First-principles data

| crystal | space group | case | functional | result | experiment |
|---|---|---|---|---|---|
| monoclinic bismuth magnesium telluride (Bi2Mg10Te7) | C2, No. 5 | (30-2) slab | r2SCAN+rVV10 | surface energy 0.46 J/m² | - |
| rhombohedral copper monosulfide (CuS) | R-3m, No. 166 | - | the learned potential PET-MAD, at its own relaxed structure and not DFT's | volume in a learned potential, at its own relaxed structure 17.32 Å³ per atom; formation energy in a learned potential, at its own relaxed structures -0.180 eV per atom; energy above rivals in a learned potential, at its own relaxed structures 102 meV per atom | CuS (P63/mmc): volume 17.04 Å³/atom (diffraction); CuS (hexagonal, P63/mmc): formation enthalpy -53 kJ/mol |
| hexagonal InSnGeN3 | P6_3, No. 173 | no spin | r2SCAN+rVV10 | density 5.63 g/cm³; cohesive energy 4.16 eV/atom | - |
| In2Sn2O5 | P21/c | - | PET-MAD, harmonic, on a structure that the potential relaxed and DFT didn't | lowest optical phonon at Γ (negative if imaginary) by a learned potential 13 cm⁻¹; highest phonon at Γ without the LO shift by a learned potential 643 cm⁻¹; lowest phonon among the waves that double the cell (negative if imaginary) by a learned potential 7 cm⁻¹; most imaginary phonon (negative, or 0 if there is none) by a learned potential 0 cm⁻¹; top of the phonon spectrum by a learned potential 658 cm⁻¹; mean phonon frequency by a learned potential 288 cm⁻¹ | - |